Calculated properties

formula & space group & case & theory & remark & result & lab value \\
\hline
GeSi$_{6}$ & R3m & - & CHGNet 0.3.0 (machine-learned potential) & - & volume 20.9 Å³ per atom & - \\
ordered Sc$_{0.25}$Al$_{0.75}$N & P3m1 & at p = 4 GPa & HSE06 & - & calculated smallest direct gap 4.359 eV & - \\
ordered MgSn$_{0.75}$Si$_{0.25}$As$_{2}$ & P3m1 & - & PET-OMat-S (machine-learned potential) & - & elastic constant C44 14.40 GPa & - \\
Co$_{3}$NiSi$_{8}$ & Cmmm & (001) plane strained biaxially by -3% & MACE-MPA-0 (machine-learned potential) & - & energy relative to the unstrained cell 27.41 meV/atom; mean in-plane stress, positive in tension -11.71 GPa & - \\
KAg$_{3}$Se$_{2}$ & C2/m & - & PET-MAD-S 1.6 (machine-learned potential) & - & volume 24.3 Å³ per atom & volume 23.98 Å³/atom (diffraction) \\
ordered WSe$_{0.25}$S$_{1.75}$ & R3m & - & PBE+D3(BJ) & without LO-TO splitting & highest zone-center phonon frequency 427 cm⁻¹ & - \\
CaZn2P2 & P-3m1 & +1.5% biaxial strain in the (10-10) plane & PBEsol & - & lowest optical phonon at the zone centre (negative if imaginary) 85.57 cm⁻¹ & - \\
Rb2MoO4 & C2/m & +0.75% uniaxial strain along [100] & PBE & - & volume 21.7 Å³ per atom & unstrained Rb2MoO4 (C2/m): volume 20.24 Å³/atom (diffraction) \\
HfZrO4 & P21 & -2.4% biaxial strain in the (001) plane & PBE0@PBE & - & calculated smallest direct gap 6.547 eV & - \\
Ga$_{3}$Al$_{3}$P$_{5}$As & P3m1 & - & GFN1-xTB (tight binding) & - & elastic constant C44 29.76 GPa & - \\
MgHgZnTe3 & Imm2 & -1% uniaxial strain along [010] & PET-OMAD-S (machine-learned potential) & - & energy relative to the unstrained cell 0.425 meV/atom; uniaxial stress, positive in tension -0.413 GPa & - \\
NiO & - & atomically thin sheet & WC & - & net magnetic moment 0.50 μB per atom & - \\
ZrSe$_{2}$ & Fm$\bar{3}$m & - & PW91 & - & calculated band gap 0.00 eV & ZrSe2 (1T, P-3m1): band gap 1.2 eV \\
ordered MgGe$_{0.5}$Si$_{0.5}$N$_{2}$ & Pc & - & LDA & - & calculated band gap 3.57 eV & - \\
TiMoN$_{2}$ & Cc & - & PET-OMat-S (machine-learned potential) & - & formation energy -1.01 eV per atom & - \\
ordered In$_{0.5}$Al$_{0.5}$P$_{0.5}$Sb$_{0.5}$ & R3m & (0001) plane strained biaxially by +1.5% & PBE & - & strain normal to the (0001) plane -0.779 % & - \\
Fe$_{7}$Ni & P$\bar{6}$m2 & -3% [0001] uniaxial strain & PBEsol & - & density of states within about 0.2 eV of the Fermi level 1.235 states/eV per atom; spin polarisation near the Fermi level -5.24 %; largest spin moment on one atom 0.608 μB; energy relative to the unstrained cell 13.89 meV/atom; uniaxial stress, positive in tension -15.17 GPa & - \\
Fe$_{3}$CoPtNi & P3m1 & - & LDA & - & volume 11.3 Å³ per atom & - \\
AgAlSSe & R3m & - & PET-MAD-S 1.6 (machine-learned potential) & - & formation energy -0.68 eV per atom & - \\
ordered ScIn$_{0.5}$Ga$_{0.5}$O$_{3}$ & P$\bar{3}$m1 & (0001) plane strained biaxially by -1% & SevenNet-0 (machine-learned potential) & - & volume 12.5 Å³ per atom & - \\
Sb$_{2}$Al$_{3}$P$_{2}$As$_{3}$ & R3m & - & MACE-MPA-0 (machine-learned potential) & without LO-TO splitting & highest zone-center phonon frequency 361 cm⁻¹ & - \\
ordered Ta$_{0.5}$Nb$_{0.5}$C & P$\bar{6}$m2 & at p = 10 GPa & PBE & - & change in volume -3.721 % & - \\
ScBi$_{2}$FeO$_{6}$ & R3 & (0001) plane strained biaxially by +3% & revPBE & - & net magnetic moment 0.50 μB per atom & - \\
Mn$_{2}$Ni$_{2}$N & Cmmm & - & r2SCAN & doubtful: it includes the strain energy of another functional's geometry & formation energy -0.29 eV per atom & - \\